Simulation summary

Crystal & Space group & System & Method & Atomic volume [Å³/atom] & experimental value \\
\hline
tetragonal FeCo3 & P4/mmm & +2% biaxial strain in the (100) plane & MEAM (force field) & 11.6 & - \\
rhombohedral Mg2HfGeO6 & R3 & at 4 GPa & PBEsol & 10.3 & - \\
Si3As4 & I-43d & - & LDA & 20.3 & - \\
cubic Cd & Fm-3m & - & r²SCAN & 21.9 & Cd (P63/mmc): volume 21.59 Å³/atom (diffraction) \\
tetragonal CdGa2GeN4 & I-4 & -0.75% biaxial strain in the (001) plane & PBEsol & 12.1 & - \\
triclinic Si3GeN4SeO & P1 & P1 order with 54% unlike pairs & MACE-MPA-0 (machine-learned potential) & 13.9 & - \\
orthorhombic SnHg2Zn2S5 & Imm2 & - & MACE-MPA-0 (machine-learned potential) & 24.9 & - \\
trigonal MoZr2CN2 & P3m1 & at 6 GPa & PET-OMat-S (machine-learned potential) & 11.4 & - \\
tetragonal GeSi5N8 & I-4 & at 4 GPa & PBEsol & 9.7 & - \\
CsLaCl4 & R-3m & - & PBEsol & 32.5 & - \\
pyrite-type MgTe2 & - & +1.5% biaxial strain in the (111) plane & PET-OMat-S+D3(BJ) (machine-learned potential) & 28.9 & unstrained MgTe2 (Pa-3): volume 28.89 Å³/atom (diffraction) \\
tetragonal LiAsCr4O8 & I-4m2 & -1% biaxial strain in the (001) plane & PET-OMat-S (machine-learned potential) & 11.1 & - \\
Rh & - & - & PBEsol & 13.7 & volume 13.75 Å³/atom (diffraction) \\
monoclinic Al7Ga2P3As6 & Cm & - & GFN1-xTB (tight binding) & 21.8 & - \\
orthorhombic Ta2O5 & Cmmm & started as P2/m & PBE & 13.8 & Ta2O5 (Pmmm): volume 12.73 Å³/atom (diffraction) \\
tetragonal VWO5 & I4mm & - & r²SCAN & 16.4 & - \\
CaF2-type CoSi2 & - & -2% biaxial strain in the (001) plane & PBEsol & 12.4 & unstrained CoSi2 (Fm-3m): volume 12.87 Å³/atom (diffraction) \\
monoclinic Sc4GaAl3N8 & Pm & +1% uniaxial strain along [100] & PBEsol & 10.1 & - \\
Sr2VReO6 & Fm-3m & - & PBEsol & 11.6 & - \\
tetragonal Mn3AgN & P-4m2 & +2% biaxial strain in the (001) plane & PBEsol & 11.9 & unstrained Mn3AgN (Pm-3m): volume 12.99 Å³/atom (diffraction) \\
tetragonal ZnZr2 & I4/mmm & - & LDA & 19.1 & - \\
RuCo3Si8 & Cmmm & at 5 GPa & GFN1-xTB (tight binding) & 14.0 & - \\
half-Heusler LiInGe & F-43m & - & PBE & 22.0 & - \\
W3MoSi8 & C2/m & -0.75% uniaxial strain along [010] & MACE-MPA-0 (machine-learned potential) & 13.5 & - \\
orthorhombic Fe4Ni3 & Immm & - & MEAM (force field) & 11.6 & - \\
trigonal Hf3V3Al6C10 & P-3m1 & -0.75% biaxial strain in the (0001) plane & MACE-MPA-0 (machine-learned potential) & 11.0 & - \\
orthorhombic Ba2OI2 & Cmmm & - & RPBE & 37.9 & - \\
B2 ZrRu & Pm-3m & at 3 GPa & PBEsol & 16.6 & ZrRu (Pm-3m) at ambient pressure: volume 17.16 Å³/atom (diffraction) \\
orthorhombic YAlO3 & Imma & - & r²SCAN & 10.1 & YAlO3 (P63/mmc): volume 12.34 Å³/atom (diffraction) \\
monoclinic GeSi2N4 & Cc & +0.5% biaxial strain in the (010) plane & PBE & 10.5 & - \\
Ge2Sb2SeSTe3 & Cm & at 8 GPa & PBEsol & 24.0 & - \\
PtIrGeSi & Pmn21 & +2% uniaxial strain along [010] & PBE & 15.8 & - \\